Relaxed structures from a DFT study of 2H-MoS2 (P63/mmc) with Se on 2.08% of the S sites (7.7×10²⁰ cm⁻³); bulk layered crystal, periodic array of neutral dopants, at the undoped r2SCAN+rVV10 lattice

They can include metastable forms, forms that only their symmetry keeps from distorting, and reference structures, such as a clean host or a free molecule. Many lattices were held, and may come from another functional.

A doped cell (24 Mo, 47 S and 1 Se atoms), relaxed in r2SCAN+rVV10 on the undoped crystal's lattice:
72
Lattice="0 10.9923 0 -9.5196 5.4962 0 0 0 12.4361" pbc="T T T"
S -3.174 3.661 1.545
S 0 3.66 1.545
S -7.933 6.408 1.545
S -4.759 6.408 1.546
S -1.587 6.409 1.546
S -6.345 9.157 1.545
S -3.174 9.156 1.546
S 0 9.155 1.545
S -7.933 11.905 1.546
S -4.76 11.904 1.546
S -1.586 11.904 1.545
S -6.346 14.652 1.545
Mo 0 1.828 3.104
Mo -4.76 4.576 3.104
Mo -1.588 4.577 3.103
Mo -6.345 7.325 3.103
Mo -3.173 7.324 3.104
Mo 0 7.324 3.104
Mo -7.932 10.073 3.103
Mo -4.759 10.072 3.104
Mo -1.587 10.071 3.102
Mo -6.346 12.82 3.104
Mo -3.174 12.821 3.103
Mo -7.933 15.567 3.102
S -3.174 3.66 4.662
S 0 3.664 4.658
S -7.93 6.406 4.658
S -4.76 6.408 4.663
S -1.587 6.408 4.663
S -6.346 9.156 4.662
S -3.173 9.156 4.662
S 0 9.156 4.662
S -7.932 11.904 4.663
S -4.76 11.904 4.663
S -1.59 11.902 4.658
S -6.347 14.652 4.662
Se -9.516 7.33 7.616
S -4.756 4.581 7.781
S -1.591 4.595 7.778
S -6.327 7.329 7.777
S -3.169 7.33 7.782
S -7.922 10.091 7.778
S -4.756 10.078 7.781
S -1.59 10.065 7.778
S -9.516 12.826 7.782
S -6.343 12.826 7.782
S -3.185 12.825 7.778
S -7.922 15.56 7.778
Mo -6.34 3.662 9.341
Mo -3.17 3.666 9.337
Mo -7.912 6.404 9.328
Mo -4.752 6.413 9.341
Mo -1.584 6.417 9.341
Mo -9.516 9.182 9.329
Mo -6.342 9.162 9.336
Mo -3.172 9.158 9.341
Mo -7.928 11.913 9.341
Mo -4.76 11.909 9.341
Mo -1.6 11.9 9.329
Mo -9.516 14.657 9.337
S -3.17 1.833 10.896
S -7.929 4.582 10.895
S -4.754 4.58 10.898
S -1.583 4.582 10.895
S -9.516 7.33 10.858
S -6.342 7.329 10.894
S -3.17 7.329 10.901
S -7.929 10.078 10.895
S -4.759 10.076 10.898
S -1.583 10.077 10.896
S -9.516 12.829 10.899
S -6.343 12.826 10.901
